Simulation summary

Task: estimate the HSE06 result for ordered K1.5Rb0.5S (P-4m2, no. 115) (at p = 0.5 GPa).
Answer: lowest ω_opt(Γ) (< 0 if imaginary) 67.14 cm-1

Q: What does HSE03 give for Ag3 Ti1 (P6_3/mmc, no. 194) (+2% isotropic strain within the (0001) plane)?
A: The total magnetic moment per atom is 0.51 Bohr magnetons per atom.

Q: What does r²SCAN+SOC give for Sb2Te2Se (Immm)?
A: The average volume per atom is 31.8 A^3/atom.
As measured, Sb2Te2Se (R-3m) has a volume of 30.32 Å³/atom (302 K, diffraction).

Q: What does OFR2 give for Al3 As2 B2 P3 (R3m, no. 160)?
A: The average volume per atom is 17.7 A^3/atom.

Q: What does PBEsol give for F6 In2 Pd1 (Fm-3m, no. 225)?
A: The hole eff. mass (directional harmonic avg.) is 1.615 mₑ, the arithmetic mean of the Voigt and Reuss shear moduli is 4.97 GPa, the Hill Young's modulus EH is 13.85 GPa, the C11 is 29.84 GPa, the C12 is 17.14 GPa and the C44 is 4.22 GPa.

Task: estimate the r2SCAN result for Cd2HgZnTe4 (P3m1).
Answer: hole eff. mass (directional harmonic avg.) 0.157 mₑ

Q: What does HSEsol give for Pb1 Si1 Sn2 (P-6m2, no. 187) (uniaxial strain ε = -3% along [0001])?
A: The average volume per atom is 30.8 A^3/atom.

Task: estimate the HSE06 result for Be1 Cd1 Se2 (Cm, no. 8) (in the unit cell of MgBeSe2).
Answer: theoretical direct band gap 2.672 eV

Task: estimate the HISS+SOC result for As2 Cd1 (P-3m1, no. 164).
Answer: theoretical bandgap energy 0.00 eV
Measurements on As2 Cd1 (I4122) find a band gap of 1.0 eV (298 K).

Task: estimate the r2SCAN result for Al1 Pt2 Sb1 Zr2 (I-42d, no. 122) (remark: doubtful).
Answer: hole eff. mass (directional harmonic avg.) 1.084 mₑ

Q: What does HSE06 give for NaSr2AcTe4 (P2/m)?
A: The average volume per atom is 37.2 A^3/atom.

Task: estimate the PET-OMat-S+D3(BJ) (machine-learned potential) result for O2 S1 Sc2 (P-3m1, no. 164).
Answer: C44 91.18 GPa, Voigt-Reuss-Hill Poisson ratio ν_VRH 0.276, polycrystalline longitudinal sound velocity 7.963 km/s, vt (polycrystal) 4.431 km/s and elastic-constant Debye temperature TD 618.3 K

Q: What does PBE0 give for GaIn4As3P2 (R3m)?
A: The average volume per atom is 26.2 A^3/atom.

Q: What does HSE06 give for In2 O6 Zn3 (R3m, no. 160) (+3% isotropic strain within the (0001) plane)?
A: The lowest ω_opt(Γ) (< 0 if imaginary) is 58.81 cm-1.

Q: What does AM05 give for Al1 Co1 Hf4 (I422, no. 97)?
A: The density of states within about 0.2 eV of the Fermi energy is 0.977 states/eV per atom.

Q: What does PET-OMat-S (machine-learned potential) give for Bi1 Na1 Zn1 (P6_3mc, no. 186)?
A: The compression modulus is 32 GPa.

Task: estimate the PBEsol result for Nb5Mo3 (Cmmm) (on the lattice of V5Mo3).
Answer: density of states within about 0.2 eV of the Fermi energy 0.587 states/eV per atom

Q: What does r2SCAN give for Ga2 S2 Te1 (I4_1md, no. 109)?
A: The highest Γ-point phonon frequency of the simulation cell is 384.4 cm-1.

Q: What does MACE-MPA-0 (machine-learned potential) give for ordered MoGe0.25Sn0.75 (P-6m2, no. 187) (remark: doubtful: it relaxed to a cell whose proportions differ from the given one's by over 8%)?
A: The lowest ω_opt(Γ) (< 0 if imaginary) is -31.62 cm-1.

Q: What does PBEsol give for Sr2HfAlO6 (Fm-3m)?
A: The room-temperature resistivity is 33.8 μΩ·cm.

Q: What does HSE06 give for As1 Mg1 P1 Si1 (I2_12_12_1, no. 24)?
A: The theoretical bandgap energy is 1.91 eV.

Task: estimate the GAM result for Ba2 Mg1 O6 Se1 (Fm-3m, no. 225) (remark: without LO-TO splitting).
Answer: highest Γ-point phonon frequency 628 cm-1

Task: estimate the BEEF-vdW result for Zr2MoPd (P4/mmm).
Answer: ΔHf -0.40 eV atom⁻¹

Task: estimate the HSE06 result for Cs2AgCl (R3m).
Answer: average volume per atom 50.2 A^3/atom

Task: estimate the vdW-DF3-opt1 result for Ta2Nb2CN (P-3m1).
Answer: average volume per atom 13.6 A^3/atom

Task: estimate the TM result for Ga1 K1 S4 Sn1 (I-4, no. 82).
Answer: hole eff. mass (directional harmonic avg.) 1.329 mₑ

Task: estimate the PBEsol result for In1 O4 W1 (Cmmm, no. 65) (biaxially strained by +3% in the (001) plane, cell otherwise fixed).
Answer: lowest ω_opt(Γ) (< 0 if imaginary) 98.51 cm-1

Q: What does sX-LDA give for Cs2AlF5 (P4/mmm)?
A: The theoretical direct band gap is 8.305 eV and the hole eff. mass (directional harmonic avg.) is 2.517 mₑ.

Task: estimate the r2SCAN result for B2 S5 Sr2 (P1, no. 1) (remark: doubtful: the result may have an error that comes from the set-up or the analysis).
Answer: average bond length from Sr to its 8 closest atoms 3.107 Å

Q: What does r2SCAN give for Ba2Au2Sn (Immm) (+3% biaxial strain in the (100) plane)?
A: The density of states within about 0.2 eV of the Fermi energy is 0.330 states/eV per atom and the average in-plane stress (tensile positive) is 1.740 GPa.

Task: estimate the PET-MAD-S 1.6 (machine-learned potential) result for CdZn3S4 (R3m).
Answer: lattice thermal conductivity (κxx + κyy + κzz)/3 at 300 K 9.270 W/(m K), 300 K lattice thermal conductivity (LTC) transverse to the c axis 11.03 W/(m K), c-axis phonon thermal conductivity κph at T = 300 K 5.758 W/(m K) and average κL at 300 K (isotopically pure) 9.775 W/(m K)

Q: What does TPSS give for HfO2 (Pca21)?
A: The theoretical direct band gap is 4.718 eV.
As measured, HfO2 (phase not stated) has a smallest direct gap of 5.9 eV.